Computed values

With HISS, we obtain for the β-ThNa$_2$F$_6$(10$\bar{1}$0) surface (20.7-Å-thick slab) a calculated direct band gap of 9.643 eV.
Calculations on the HgK$_2$GeSe$_4$(100) surface in #121 (15.9-Å-thick slab) with HISS yield a calculated direct band gap of 2.972 eV.
Calculations on Pt substituting for Ti in perovskite YTiO3 in Pnma (1 in 8) with GAM (remark: doubtful: the moment doesn't fit the electron count, so bands are partly filled on this k-mesh) yield a net spin magnetisation per cell of 5.362 μ_B and a maximum site-projected spin moment of 0.810 μ_B.
Calculations on the ordered AlP$_{0.25}$As$_{0.75}$(11$\bar{2}$0) surface in #156 (6.0-Å-thick slab) with HISS yield a calculated direct band gap of 2.097 eV.
Calculations on AlB2-type CrB$_2$ with PBEsol+SOC yield a DOS within ~0.4 eV of E$_F$ of 0.720 states/eV per atom, a maximum site-projected spin moment of 1.148 μ_B and a maximum absolute site-resolved orbital moment m$_{orb}$ of 0.017 μ_B. Experimentally, CrB2 (P6/mmm) has an ordered moment of 0.5 μB (for Cr, in a cycloidal order, by neutron scattering, on a very thin sample).
With hybrid DFT (HSE06), we obtain for Ba2N2At in C2/c a DOS within ~0.2 eV of E$_F$ of 0.192 states/eV per atom.
With DFT-PBEsol, we obtain for Ga incorporated on the Cu sublattice (Ga$_{Cu}$) (site 1 of 2) in MnAu$_3$Cu$_4$ intermetallic in #51 (1 out of 16) a DOS within ~0.4 eV of E$_F$ of 0.395 states/eV per atom, a spin polarization around the Fermi energy of -24.74 %, a net spin magnetisation per cell of 15.67 μ_B and a maximum site-projected spin moment of 3.780 μ_B.
With r²SCAN+D3(BJ), we obtain for a neutral vacant S site (Va$_{S}$) (4-fold site) in In$_3$S$_4$ (indium sulfide) in #2 (35-atom simulation cell) a DOS within ~0.4 eV of E$_F$ of 0.169 states/eV per atom.
With SG4, we obtain for the (100) face of NiBi$_4$ intermetallic in #125 (6.5-Å-thick slab) a work function of 3.77 eV.
Calculations on AlB2-type HfB$_2$ in #191 with optB88-vdW (remark: doubtful: it includes the strain energy of another functional's geometry) yield an E$_{form}$ of -1.04 eV/atom. Measurements on it find a formation enthalpy of -80 kcal/mol (298 K).
Calculations on a neutral vacant Sr site (Va$_{Sr}$) (5-fold site) in Sr$_3$OsO$_6$ (strontium osmium oxide) in #2 (30-atom simulation cell) with hybrid DFT (HSE06) (remark: doubtful: the cell, or its vacuum, may be too small for this result) yield a DOS within ~0.4 eV of E$_F$ of 0.120 states/eV per atom.
Calculations on the (100) face of GdFe$_2$B$_2$ (gadolinium iron boride) in #139 (3.6-Å-thick slab) with DFT-PBEsol yield a mean nearest-neighbor separation of 2.017 Å, an extent of the slab's atomic coordinates along the surface normal of 2.769 Å and a minimum atomic pair distance r$_{min}$ of 1.731 Å.
With hybrid DFT (HSE06), we obtain for the (100) surface of CoPtNi2 in I4/mmm (5.4 Å film) a magnetization M of 1.14 μ_B/atom.
Calculations on a neutral vacant In site (Va$_{In}$) (site 1 of 2) in Sr$_9$In$_3$O$_2$ (strontium indium oxide) in #164 (vs. pure elements, 28 atoms/cell) with hybrid DFT (HSE06) (remark: doubtful: it includes the strain energy of another functional's geometry) yield an E$_{form}$ of 1.78 eV.
Calculations on Sb incorporated on the Se sublattice (Sb$_{Se}$) in a sheet of HgTeSe$_2$ (1 out of 24) with r²SCAN+D3(BJ)-ATM yield an energy of substitution of 0.99 eV.
With hybrid DFT (HSE06), we obtain for NiPt$_3$TiSi$_3$ (nickel platinum titanium silicide) in #35 (remark: doubtful: it includes the strain energy of another functional's geometry) an E$_{form}$ of -0.63 eV/atom.
With EAM (force field), we obtain for PtNi$_2$Cu$_3$ intermetallic in #187 a G$_{VRH}$ of 50.71 GPa, an aggregate Young's modulus Y (VRH) of 135.7 GPa, a C11 of 232.4 GPa, a C12 of 132.5 GPa, a C13 of 76.74 GPa and a C33 of 229.2 GPa.
With hybrid DFT (HSE06), we obtain for Se substituting for S (site 4 of 6) in TlSbP2S6 in P21 (1 in 24) (remark: doubtful: it includes the strain energy of another functional's geometry) an energy of substitution of 0.21 eV.
With MS0, we obtain for Pb substituting for P in a sheet of LiAlP2S6 (1 in 8) a net spin magnetisation per cell of 1 μ_B and a maximum site-projected spin moment of 0.151 μ_B.
Calculations on MgSi$_2$O$_5$ in #63 with HSE12s yield a calculated direct band gap of 7.249 eV and a hole effective mass (harmonic mean over directions) of 2.668 m0.
Calculations on Mg incorporated on the Zn sublattice (Mg$_{Zn}$) (12-fold site) in YPd$_4$Zn$_8$ intermetallic in #12 (1 out of 16) with SOGGA (remark: doubtful: it includes the strain energy of another functional's geometry) yield an energy of substitution of 0.05 eV.
With SevenNet-l3i5 (machine-learned potential), we obtain for LiMn$_3$Pt$_4$Sn$_4$ intermetallic in #215 a transverse elastic wave velocity in the polycrystal of 1.447 km s⁻¹ and a Debye temperature from elastic constants of 179.4 K.
With mTASK, we obtain for the (001) face of Pd$_2$Al intermetallic in #62 (7.8-Å-thick slab) a work function of 4.00 eV.
With hybrid DFT (HSE06), we obtain for Cu incorporated on the Mn sublattice (Cu$_{Mn}$) in MnCo$_2$Al intermetallic in #225 (1 out of 8) a DOS within ~0.4 eV of E$_F$ of 0.517 states/eV per atom, a spin polarization around the Fermi energy of -34.21 %, a net spin magnetisation per cell of 38.16 μ_B and a maximum site-projected spin moment of 3.417 μ_B.
With DFT (r2SCAN), we obtain for Si$_4$CGe$_3$ in #156 a unit-cell parameter a of 3.709 Å and a unit-cell edge length c of 12.39 Å.
With hybrid DFT (HSE06), we obtain for a neutral vacant Sb site (Va$_{Sb}$) in ordered InAs$_{0.5}$Sb$_{0.5}$ in #26 (32-atom simulation cell) (remark: doubtful: the moment doesn't fit the electron count, so bands are partly filled on this k-mesh) a calculated maximum gap around the Fermi energy of 0.434 eV, a calculated energy separation between the highest filled and lowest empty states of 0.000 eV, a net spin magnetisation per cell of 0.750 μ_B and a maximum site-projected spin moment of 0.136 μ_B. Measurements on InAs0.5Sb0.5 (alloy, zinc blende, F-43m) find a band gap of 0.11 eV (film, 5 K, magneto-infrared transmission).
With DFT (r2SCAN), we obtain for Sn$_3$Ge$_2$Si$_7$ in #8 a DOS within ~0.4 eV of E$_F$ of 0.090 states/eV per atom.
Calculations on the (110) face of Na$_2$LiRhH$_6$ (sodium lithium rhodium hydride) in #225 (7.6-Å-thick slab) with WC yield an ionization potential of 5.40 eV.
Calculations on a neutral F vacancy in LiRaFeF6 in P312 (27-atom cell, from the pure elements) with DFT (r2SCAN) yield an E$_{form}$ of 4.26 eV.
Calculations on Hf incorporated on the Sc sublattice (Hf$_{Sc}$) (site 2 of 3) in YSc$_5$N$_6$ (yttrium scandium nitride) in #123 (1 out of 20) with DFT (r2SCAN) (remark: doubtful) yield an energy of substitution of -0.52 eV.
Calculations on Ti$_6$Ta$_2$Mo intermetallic in #147 with DFT (r2SCAN) yield a unit-cell parameter a of 7.937 Å and a unit-cell edge length c of 2.827 Å.
With hybrid DFT (HSE06), we obtain for a neutral Sr-on-Ba antisite in Ba6Sr2Pd in Fm-3m (36-atom cell, from the pure elements) (remark: doubtful: it includes the strain energy of another functional's geometry) an E$_{form}$ of 0.03 eV.